Calculated properties

compound & symmetry & theory & remark & result & expt. \\
\hline
CsO8Pt4 & C2/m, no. 12 & HSE06 hybrid DFT & - & calculated least direct gap 2.04 eV; density 7.08 g/cm³; energy above competing phases -8 meV/atom & - \\
CuAlSeS & Cc & HSE06 hybrid DFT & - & calculated least direct gap 2.70 eV & - \\
Be2CuGaSe4 & I-42m, no. 121 & HSE06 hybrid DFT & - & calculated least direct gap 2.81 eV & - \\
LiNdTi2O6 & Pmc21 & HSE06 hybrid DFT & 4f levels left out & calculated least direct gap 4.81 eV; calculated band gap with spin-orbit coupling 4.71 eV & - \\
Be2Sn2As3P & C2 & HSE06 hybrid DFT & - & calculated least direct gap 1.51 eV & - \\
Ag2O3Si & Cmc2_1, no. 36 & HSE06 hybrid DFT & - & calculated least direct gap 2.22 eV; calculated band gap with spin-orbit coupling 2.02 eV & - \\
O3Sn2 & R-3, no. 148 & HSE06 hybrid DFT & - & calculated least direct gap 3.51 eV & - \\
ClLi3O & Pm-3m, no. 221 & HSE06 hybrid DFT & - & calculated least direct gap 6.43 eV & - \\
Ba2InTe5Y & Cmc2_1, no. 36 & HSE06 hybrid DFT & - & calculated least direct gap 1.40 eV & band gap 1.36 eV (powder, diffuse reflectance) \\
GaMg2O6Sb & R3, no. 146 & HSEsol & - & calculated least direct gap 5.46 eV; density 5.43 g/cm³; energy above competing phases -3 meV/atom & - \\
CsPt2S3 & R-3m, no. 166 & HSE06 hybrid DFT & - & calculated least direct gap 2.21 eV; calculated band gap with spin-orbit coupling 2.09 eV & - \\
HfO4Ti & P-1, no. 2 & HSE06 hybrid DFT & - & calculated least direct gap 5.10 eV; calculated band gap with spin-orbit coupling 4.96 eV; density 7.43 g/cm³; energy above competing phases 26 meV/atom & HfO4Ti (Pbcn): density 7.21 g/cm³; HfO4Ti (orthorhombic, Pbcn): optical gap 3.42 eV (film, as deposited, indirect allowed transition, XPS Hf:Ti 0.48:0.52, optical absorption) \\
In2O7Ti2 & C2/m, no. 12 & HSE06 hybrid DFT & - & calculated least direct gap 4.86 eV & - \\
F6K3Tb & P2_1/c, no. 14 & HSE06 hybrid DFT & 4f levels left out & calculated least direct gap 8.77 eV & - \\
F4LaTl & P4/mmm, no. 123 & HSE06 hybrid DFT & - & calculated least direct gap 5.44 eV; density 6.19 g/cm³; energy above competing phases 11 meV/atom & - \\
Bi4Ge3O12 & I-43d, no. 220 & HSE06 hybrid DFT & - & calculated least direct gap 4.99 eV; calculated band gap with spin-orbit coupling 4.47 eV & band gap 4.1 eV (eulytite, 298 K, approximate value) \\
NiAs-type BaO & P63/mmc & r2SCAN0 & - & calculated least direct gap 4.82 eV; density 6.27 g/cm³; energy above competing phases 19 meV/atom & BaO (NaCl type, Fm-3m): smallest direct gap 3.98 eV (single crystal, 2 K, direct gap at X point); BaO (halite type, Fm-3m): density 6.02 g/cm³ \\
defect chalcopyrite CdIn2Te4 & - & HSE06 hybrid DFT & - & calculated least direct gap 1.66 eV; calculated band gap with spin-orbit coupling 1.35 eV & smallest direct gap 1.25 eV, band gap 1.15 eV (indirect) \\
YInO3 & Ibca & HSE06 hybrid DFT & - & calculated least direct gap 3.62 eV & - \\
CuGaHg2S4 & I-4, no. 82 & r2SCANh & - & calculated least direct gap 0.83 eV; density 6.29 g/cm³; energy above competing phases 17 meV/atom & - \\
GaGeMnO5 & Pnnm, no. 58 & r2SCAN+U & - & calculated least direct gap 2.23 eV & - \\
As2CuGa3Se2 & P-4m2, no. 115 & HSE06 hybrid DFT & - & calculated least direct gap 0.97 eV & - \\
scheelite-type PbWO4 & I41/a & r2SCANh & - & calculated least direct gap 4.51 eV; density 8.40 g/cm³; energy above competing phases -65 meV/atom & band gap 3.9 eV (scheelite), density 8.411 g/cm³ (stolzite (scheelite type), 298 K, X-ray density, X-ray diffraction) \\
Ag2CdGeSeTe3 & Cm, no. 8 & HSE06 hybrid DFT & - & calculated least direct gap 0.61 eV; calculated band gap with spin-orbit coupling 0.44 eV & - \\
CoGeNa2O4 & Pmn2_1, no. 31 & r2SCAN+U & - & calculated least direct gap 2.27 eV & - \\
Cr3InMn2Se8 & R-3m, no. 166 & HSE06 hybrid DFT & - & calculated least direct gap 1.51 eV; density 5.28 g/cm³; energy above competing phases 25 meV/atom & - \\
O4SiZn2-II & - & r2SCANh & - & calculated least direct gap 4.48 eV; density 4.70 g/cm³; energy above competing phases 17 meV/atom & O4SiZn2 (willemite, R-3): band gap 5.4 eV, density 4 g/cm³ \\
Ag2AlBS4 & I-4, no. 82 & HSE06 hybrid DFT & - & calculated least direct gap 3.40 eV; density 4.24 g/cm³; energy above competing phases 35 meV/atom & - \\
pseudowollastonite-type BaGeO3 & C2/c & HSE06 hybrid DFT & - & calculated least direct gap 5.47 eV & - \\
Fe2Mg3O7 & Cmc2_1, no. 36 & r2SCAN+U & - & calculated least direct gap 0.55 eV & - \\
ZnBeTe2 & P-4m2 & HSEsol & - & calculated least direct gap 2.68 eV; calculated band gap with spin-orbit coupling 2.08 eV; density 5.51 g/cm³; energy above competing phases 22 meV/atom & - \\
BaN6 & P2_1/m, no. 11 & HSE06 hybrid DFT & - & calculated least direct gap 5.12 eV; calculated band gap with spin-orbit coupling 5.12 eV; density 3.18 g/cm³; energy above competing phases 103 meV/atom & density 3.22 g/cm³ \\